First-principles data

Formula & Symmetry & Case & measured & Method & Remark & Result \\
\hline
TaMoCuAl$_5$ & P4/mmm, #123 & - & - & DFT-PBEsol & - & density of states within about 0.2 eV of the Fermi level 0.423 states/eV per atom; shear modulus (Hill average) 94.47 GPa; Young's modulus (Hill average) 233.3 GPa; elastic constant C11 229.0 GPa; elastic constant C12 147.8 GPa; elastic constant C13 73.46 GPa \\
colquiriite-type LiCaCrF$_6$ & - & - & - & DFT-HSE06 & - & net magnetic moment 0.33 μB per atom \\
La2CdSiO6 & P4/mmm & - & - & SCAN & - & calculated band gap 0.00 eV \\
Ge-II & - & - & Ge (Fd-3m): volume = 22.64 Å³/atom (298 K, diffraction) & PET-OMAD-S (machine-learned potential) & - & volume 18.3 Å³ per atom \\
Sr4RhMnO8 & P4/mmm & - & - & PBE+U & - & largest spin moment on one atom 3.280 μB \\
Y2Ti2O5S2 & I4/mmm & - & - & PET-MAD-S 1.6+D3(BJ) (machine-learned potential) & - & volume 14.6 Å³ per atom \\
Li$_2$CO$_3$ & C2/m, #12 & - & - & DFT-PBE & doubtful & hole mass (harmonic mean over directions) 2.382 m_e \\
TaSbO5 & Pmma & - & - & DFT-PBE & - & formation energy -1.84 eV per atom \\
CdInAlO$_4$ & R3m, #160 & +1.5% biaxial strain in the (0001) plane, other dimensions held & - & SevenNet-l3i5 (machine-learned potential) & - & energy relative to the unstrained cell 5.387 meV/atom; mean in-plane stress, positive in tension 4.368 GPa \\
Fe2Se3O9 & P63/m & - & - & DFT-r2SCAN & not the ground state; doubtful & hole mass (harmonic mean over directions) 3.313 m_e \\
InAl$_3$As$_4$ & P2/m, #10 & at 5 GPa & - & DFT-r2SCAN & - & density of states within about 0.2 eV of the Fermi level 0.203 states/eV per atom \\
WRuIrCo & Pmmm, #47 & +1.5% uniaxial strain along [100] & - & DFT-r2SCAN & - & density of states within about 0.2 eV of the Fermi level 0.491 states/eV per atom; mean Fermi velocity 4.949 10⁵ m/s \\